Calculated properties

Ca$_{2}$HfZrSbP$_{3}$ in Pm, monoclinic by DFT-HSE06 -> calculated band gap E$_{g}$ 0.00 eV
IrRh$_{2}$Al$_{3}$ in Cmmm, orthorhombic by DFT-PBEsol -> incompressibility 224 GPa
Pd$_{2}$InHf in Cmmm, orthorhombic by PBEsol+DMFT -> largest persistent d-electron local moment in the paramagnet 0.026 μB, maximum equal-time d-shell moment 0.776 μB, quasiparticle mass enhancement factor m*/m$_{b}$ 1.012
Nb3Ru in P4/mmm by SCAN+rVV10 -> density of states within about 0.2 eV of the Fermi energy 0.500 states/eV per atom, mean carrier speed at the Fermi energy 5.951 10⁵ m/s
Cu2PbTe3 in Cm by DFT-HSE06 -> calculated band gap E$_{g}$ 0.00 eV
NaKS in F-43m by DFT-PBEsol -> Hill-averaged shear modulus G$_{H}$ 8.47 GPa, Hill Young's modulus E$_{H}$ 22.70 GPa, elastic constant C$_{11}$ 43.29 GPa, elastic constant C$_{12}$ 13.68 GPa, elastic constant C$_{44}$ 5.73 GPa
Pb$_{6}$CdTe$_{7}$ in I4/mmm, tetragonal by DFT-HSE06 -> calculated minimum direct energy gap 1.239 eV
LuCuSi in P6$_{3}$/mmc, hexagonal by DFT-HSE06 -> formation energy from the elements -0.69 eV per atom
K$_{3}$Lu$_{3}$Se$_{4}$S$_{2}$ in C2/m, monoclinic by DFT-HSE06 -> formation energy from the elements -1.93 eV per atom
zirconium disulfide in R$\bar{3}$m, rhombohedral by DFT-HSE06 -> calculated band gap E$_{g}$ 1.51 eV [lab value: ZrS2 (phase not stated): band gap 1.7 eV (bulk)]
HfAl5 in Cmmm by PET-MAD-S 1.6 (machine-learned potential) (remark: without LO-TO splitting) -> highest optical phonon frequency at Γ 328 1/cm
CdSnPAs in I212121, -2% biaxial strain in the (100) plane by DFT-r2SCAN -> unit-cell edge length a 6.136 angstrom, b lattice parameter 5.940 angstrom, length of lattice vector c 11.59 angstrom, ρ 5.298 g/cm^3, nearest-neighbor distance averaged over all atoms 2.554 angstrom, shortest P–X distance (X in the first shell) 2.530 angstrom
germanium nitride in I$\bar{4}$3d, cubic by HSE06+BSE -> n$_{BSE}$(589 nm) 2.312 [lab value: Ge3N4 (Fd-3m): refractive index 2.4 (Brillouin scattering combined with laser ultrasonics)]
Ag$_{2}$ZnSiS$_{2}$Te$_{2}$ in C2, monoclinic by r2SCAN+SOC -> formation energy from the elements -0.38 eV per atom
ScNb$_{2}$Al$_{4}$ in I4/mmm, tetragonal by WC -> volume per atom 17.6 Å3/atom
La$_{2}$PSe in R$\bar{3}$m, rhombohedral by DFT-r2SCAN -> ρ 5.708 g/cm^3, nearest-neighbor distance averaged over all atoms 3.011 angstrom, unit-cell edge length a 4.286 angstrom, length of lattice vector c 21.27 angstrom, average distance from the P site to its 6 nearest neighbors 2.977 angstrom
W$_{3}$Rh in Pm$\bar{3}$n, cubic by DFT-PBEsol -> volume per atom 15.2 Å3/atom
MnCo$_{2}$Ge in Fm$\bar{3}$m, cubic, uniaxially strained by +0.8% along [111] by WC -> magnetization M 1.25 μB/atom [lab value: unstrained MnCo2Ge (Fm-3m): saturation moment per atom 1.272 μB (polycrystal, saturation magnetisation from M-H loops at 5 K)]
TaNbRu4Pt2 in I4/mmm by DFT-r2SCAN -> formation energy from the elements -0.47 eV per atom
NbWMoC$_{3}$ in Cm, monoclinic by BEEF-vdW -> density of states within about 0.2 eV of the Fermi energy 0.493 states/eV per atom
AuAlSe$_{2}$ in R$\bar{3}$m, rhombohedral by DFT-r2SCAN -> volume per atom 22.9 Å3/atom
TiNiCoAl in F$\bar{4}$3m, cubic by PET-OMat-S (machine-learned potential) -> longitudinal wave speed c$_{L}$ in a polycrystal 6.210 km/s, speed of sound (shear waves, polycrystal) 3.068 km/s, θ$_{D}$ from elastic constants 440.8 K
BaCaSr$_{4}$In$_{2}$O$_{2}$ in I4/mmm, tetragonal by MACE-MPA-0 (machine-learned potential) (remark: without LO-TO splitting) -> highest optical phonon frequency at Γ 253 1/cm
Cd3Zn2Se4Te in Cm, at 6 GPa by PET-MAD-S 1.6 (machine-learned potential) (remark: without LO-TO splitting) -> highest optical phonon frequency at Γ 253 1/cm